Computed values

- Cd₃Zn₂Se₂Te₃ [Imm2], ε_biax = -2% in the (010) plane: LDA mean atomic volume 28 A^3/atom
- LiYSe₂ [R3m]: SG4 mean atomic volume 23 A^3/atom
- Sc₂In₃YN₆ [C2/m]: PBEsol mean atomic volume 12 A^3/atom
- KRhSe₂ [R3m], ε_biax = +3% in the (0001) plane: HSE12 mean atomic volume 24 A^3/atom
- Sc3AgGa2 [P4/mmm]: HSE06 mean atomic volume 19 A^3/atom
- Ti₃Ir₂Si₃ [P6̄2m]: PET-OMAD-S (machine-learned potential) mean atomic volume 15 A^3/atom
- Rb₂ZnGeSe₄ [I4̄2m], ε_biax = -1% in the (100) plane: r²SCAN+rVV10 mean atomic volume 27 A^3/atom
- orthorhombic perovskite ScAlO₃: r²SCAN+D3(BJ) mean atomic volume 9 A^3/atom [experiment: volume 9.30 Å³/atom (293 K, diffraction)]